Computed values

Hf2Ti3O10 (R-3m), at 15 GPa by SevenNet-l3i5+D3(BJ) (machine-learned potential) => volume 9.4 A^3/atom
LaScB2S6 (R-3, no. 148), on the lattice of LuScB2S6 by hybrid DFT (HSE06) => calculated E_gap 2.98 eV
Sb2Se3 (Pnma) by MACE-MPA-0+D3(BJ) (machine-learned potential) => volume 27.4 A^3/atom; vs experiment: volume 26.92 Å³/atom (diffraction)
HfNbRu2O8 (C2/m, no. 12) by DFT-PBE => volume 11.6 A^3/atom